DFT results

formula & symmetry & system & theory & remark & result & lab value \\
\hline
zircon-type gadolinium vanadate & - & biaxial ε∥ = +1%, (001) plane & DFT (PBE) & - & εzz (z normal to the (001) plane) -0.529 % & - \\
ordered AlTe0.25Se0.5S0.25 & - & two-dimensional structure, +1.5% in-plane biaxial strain & HSE06@PBE & - & calculated energy gap 2.43 eV & - \\
Rh3Si2 & P-3m1 & - & WC & - & density of electronic states g(E) within roughly 0.2 eV on either side of the Fermi level 0.243 states/eV per atom & - \\
NbS2Se2Sn & P-6m2 & at 1.5 gigapascals & WC & - & density of electronic states g(E) within roughly 0.2 eV on either side of the Fermi level 0.479 states/eV per atom & - \\
fluorite ceria & - & - & DFT (LDA) & - & hole eff. mass (directional harmonic avg.) 1.312 m_e; Hill-averaged shear modulus GH 87.27 GPa; Hill-averaged Young's modulus 229.4 GPa; C11 375.0 GPa; C12 121.5 GPa & shear modulus 82.7 GPa (cubic fluorite, ceramic, ultrasonic shear sound speed and XRD density), Young's modulus 249 GPa (fluorite, polycrystal, 298 K), C11 403 GPa (fluorite, single crystal, 298 K), C12 105 GPa (fluorite, single crystal, 298 K) \\
CaCoCr4O8 & F-43m & - & DFT (r2SCAN) & not the ground state; doubtful & CBM effective mass 2.44 m_e & - \\
strontium hafnate & Amm2 & - & DFT (PBEsol) & - & ρ 7.584 g cm⁻³; average nearest-neighbor distance ⟨dNN⟩ 2.177 angstrom; lattice parameter a 4.094 angstrom; lattice parameter b 5.789 angstrom; c-axis lattice parameter 5.803 angstrom; min. NN distance for Hf 2.032 angstrom & SrHfO3 (perovskite): density 7.74 g/cm³ (from unit-cell volume) \\
S3SeTaW & - & two-dimensional structure, uniaxial ΔL/L0 = +2% along the in-plane direction orthogonal to a shortest lattice vector & DFT (PBE) & doubtful & workfunction 5.64 eV & - \\
delafossite CuO2Rh & - & +3.6% biaxial strain in (0001), no Poisson relaxation & DFT (PBE) & without LO-TO splitting & highest Γ-point phonon frequency 608 cm-1 & - \\
O6PbSrTiZr & P4mm & +3% [001] uniaxial strain & DFT (PBEsol) & - & lattice parameter a 3.956 angstrom; c-axis lattice parameter 8.539 angstrom; ρ 6.584 g cm⁻³; average nearest-neighbor distance ⟨dNN⟩ 2.073 angstrom; shortest bond length from Ti to its first coordination sphere 1.775 angstrom; maximum first-shell bond length around titanium 2.237 angstrom & - \\
MoReS8W2 & Pmm2 & +1.5% biaxial strain in (010), no Poisson relaxation & PBE+D3(BJ) & - & calculated energy gap 0.00 eV & - \\
zinc-blende beryllium sulfide & - & -1% [001] uniaxial strain & PBEsol+D3(BJ)-ATM & - & hole eff. mass (directional harmonic avg.) 0.442 m_e; ΔE vs. the undeformed cell 0.534 meV atom⁻¹; uniaxial stress (+ tensile, − compressive) -1.227 GPa & - \\
L12 FeNi3 & - & - & DFT (PBEsol) & - & magnetic moment 1.20 μ_B/atom & saturation moment per atom 1.2 μB (Cu3Au type, 0 K, ordered state) \\
naquite (iron monosilicide) & - & biaxial ε∥ = +2%, (111) plane & DFT (PBEsol) & without LO-TO splitting & highest Γ-point phonon frequency 474 cm-1 & unstrained FeSi (cubic B20, P213): highest zone-centre phonon 436 cm⁻¹ (Raman scattering) \\
GaN6Sc5 & P4/mmm & biaxial ε∥ = +2%, (001) plane & hybrid DFT (HSE06) & - & calculated smallest direct gap 1.094 eV & - \\
ordered In0.5Ga0.25Al0.25Sb & Pmm2 & - & DFT (LDA) & - & transverse sound velocity vt of the polycrystalline aggregate 2.223 km/s; θD from the mean sound velocity 235.1 K & - \\
ordered Cd0.25Zn0.75S & P3m1 & - & DFT (PBE) & - & formation energy -0.71 eV/atom & - \\
CuAlW2O8 & P2 & - & DFT (PBE) & - & formation energy -2.11 eV/atom & - \\
CuAu-I ordered Ga0.5In0.5As & - & biaxial ε∥ = -1%, (001) plane & PET-OMat-S (machine-learned potential) & - & lowest optical phonon frequency at Γ (imaginary shown as negative) 51.34 cm-1 & - \\
ordered Cd0.5Hg0.5S0.5Te0.25Se0.25 & Pm & +2.4% [001] uniaxial strain & MACE-MPA-0+D3(BJ) (machine-learned potential) & - & ΔE vs. the undeformed cell 1.683 meV atom⁻¹; uniaxial stress (+ tensile, − compressive) 0.784 GPa & - \\
tetragonal barium titanate & P4mm & - & DFT (PBEsol) & - & formation energy -3.23 eV/atom & formation enthalpy -1659.8 kJ/mol (298 K) \\
AlAsIn5P5 & P3m1 & uniaxial strain ∥ [1-100]: +2.4%, transverse dimensions constant & DFT (PBEsol) & - & average nearest-neighbor distance ⟨dNN⟩ 2.521 angstrom; shortest bond length from In to its first coordination sphere 2.551 angstrom; maximum first-shell bond length around indium 2.635 angstrom & - \\
ordered W0.5Mo0.5 & Ama2 & +1.6% biaxial strain in (010), no Poisson relaxation & MACE-MPA-0 (machine-learned potential) & - & ΔE vs. the undeformed cell 13.14 meV atom⁻¹; mean biaxial stress (tension positive) 7.744 GPa & - \\
A15 vanadium-gallium & Pm-3n & +2% biaxial strain in (001), no Poisson relaxation & DFT (PBE) & doubtful & magnetic moment 0.10 μ_B/atom & - \\